Calculations on Fe substituting for Sn (3-fold site) in Sn3O4 (P21/c) (1 in 12) with HSE06 yield a calculated widest gap in the density of states around EF of 2.235 eV, a calculated HOMO-LUMO energy gap ΔEHL of 2.235 eV, a total spin moment ms of the cell of 4 μ_B and a largest atomic spin magnetic moment of 3.376 μ_B. Experiment gives Sn3O4 (P21/c) a band gap of 2.46 eV (powder, nanostructure, UV-vis diffuse reflectance).